First-principles data

B3LYP predicts that Ba$_2$ZnV$_2$O$_8$ (space group P2$_1$/c) has a unit-cell parameter a of 8.143 angstrom, a b of 16.472 angstrom, a lattice parameter c of 6.189 angstrom and a lattice angle β of 90.31 degrees.
PBE+D3 gives Ba$_3$NiTa$_2$O$_9$ (barium nickel tantalate) (space group P-3m1) a unit-cell parameter a of 5.757 angstrom and a lattice parameter c of 7.086 angstrom. In experiments on it, a = 5.755, c = 7.075 Å (diffraction).
DFT (r2SCAN) gives SrIn$_2$As$_2$ (space group P6$_3$/mmc) a unit-cell parameter a of 4.251 angstrom and a lattice parameter c of 18.219 angstrom. Experiment gives it a = 4.222, c = 18.11 Å (hexagonal EuIn2P2 type, single crystal, 200 K, single-crystal X-ray diffraction).
DFT (PBE) predicts that CsYTe$_3$O$_8$ (space group R-3) has a unit-cell parameter a of 7.461 angstrom and a lattice parameter c of 29.571 angstrom. Measurements on CsYTe3O8 (R-3) find a = 7.377, c = 28.933 Å (298 K, diffraction).